Computed values

ordered Hf0.5Zr0.5 (P-6m2), -3% (0001) biaxial strain
functional: PET-OMAD-S (machine-learned potential)
volume: 21.3 Å³ per atom

GaGeSiO6 (P2)
functional: MACE-MPA-0 (machine-learned potential)
volume: 16.7 Å³ per atom

ordered Sc0.6In0.2Al0.2N (Cm), +3.6% (100) biaxial strain
functional: DFT-r2SCAN
volume: 11.7 Å³ per atom

face-centered cubic palladium
functional: DFT-PBE
volume: 15.3 Å³ per atom
expt.: volume = 14.71 Å³/atom (diffraction)

ordered Ba0.5Ca0.5TiO3 (Imm2), uniaxially strained by -2% along [100]
functional: SevenNet-0 (machine-learned potential)
volume: 12.7 Å³ per atom

Al2GaB2N5 (Cm), uniaxially strained by -2% along [001]
functional: DFT-PBEsol
volume: 8.6 Å³ per atom

Ti2NbVSi4 (Pmmm), +1.5% biaxial strain in the (001) plane
functional: PET-MAD-S 1.6 (machine-learned potential)
volume: 14.6 Å³ per atom

Pb2CGe (P63mc), +1.2% uniaxial strain along [1-100]
functional: DFT-PBE
volume: 26.1 Å³ per atom

ordered Ge0.25Si0.75O2 (P3), -1.2% (0001) biaxial strain
functional: PET-OMAD-S (machine-learned potential)
volume: 16.0 Å³ per atom

ScIn4GaN6 (P3m1)
functional: DFT (LDA)
volume: 14.2 Å³ per atom

Al3PSb2 (I-4m2)
functional: DFT (LDA)
volume: 25.6 Å³ per atom

TiAl (titanium aluminide) (P-6m2), at 4 GPa
functional: AM05
volume: 15.7 Å³ per atom

In6PNAs4 (Pmm2), +2.4% (001) biaxial strain
functional: GFN1-xTB (tight binding)
volume: 25.6 Å³ per atom

ordered Cd0.75Zn0.25S (Pm), -0.5% (001) biaxial strain
functional: Stillinger-Weber (force field)
volume: 23.3 Å³ per atom

NbC (P63mc)
functional: PET-MAD-S 1.6 (machine-learned potential)
volume: 14.1 Å³ per atom
expt.: NbC (Fm-3m): volume = 11.16 Å³/atom (diffraction)

WHfLi2O6 (C2)
functional: PET-OMat-S (machine-learned potential)
volume: 12.6 Å³ per atom

AlN (aluminum nitride) (P-6m2)
functional: PET-MAD-S 1.6 (machine-learned potential)
volume: 8.6 Å³ per atom
expt.: AlN (P63mc): volume = 10.43 Å³/atom (diffraction)

Hg3S2Se (Imm2)
functional: revPBE+D3
volume: 27.1 Å³ per atom

Zn2MgTe3 (P3m1)
functional: DFT-PBEsol
volume: 29.7 Å³ per atom

SnSi2 (I-4m2)
functional: GFN1-xTB (tight binding)
volume: 25.1 Å³ per atom

ordered GaP0.5As0.5 (Pmc21)
functional: MACE-MPA-0 (machine-learned potential)
volume: 22.3 Å³ per atom

FeRuBi2O6 (R3), -1.5% (0001) biaxial strain
functional: DFT-PBE
volume: 12.7 Å³ per atom

t-hafnium oxide
functional: DFT-r2SCAN
volume: 11.1 Å³ per atom
expt.: HfO2 (P21/c): volume = 11.53 Å³/atom (diffraction)

4H-silicon carbide, +0.8% (0001) biaxial strain
functional: PET-MAD-S 1.6 (machine-learned potential)
volume: 10.5 Å³ per atom
expt.: unstrained SiC (R3m): volume = 10.33 Å³/atom (diffraction)